Calculated properties

We ran GGA-PBEsol on AuNiSn8 in C222 (+2.4% biaxial (100) strain at constant perpendicular cell length) and found that its average DOS within approximately ±0.2 eV of the Fermi level is 0.421 states/eV per atom, its E_strain is 11.76 meV atom⁻¹ and its mean in-plane stress (negative in compression) is 3.103 GPa.
In the lab, SrZnPF (P4/nmm) shows a volume of 18.31 Å³/atom (diffraction). When SrZnPF in P4/nmm is calculated with SevenNet-0+D3(BJ) (machine-learned potential), the cell volume per atom is 17.7 A^3/atom.
When AsGa2P in P3m1 is calculated with PBEsol+D3(BJ), the G_Hill is 46.50 GPa, the E_Hill is 116.7 GPa, the elastic tensor component C11 is 147.9 GPa, the elastic tensor component C12 is 51.71 GPa and the elastic tensor component C13 is 34.83 GPa.
When AlB5N4P2 in Amm2 is calculated with r²SCAN+D3(BJ), the cell volume per atom is 11.9 A^3/atom.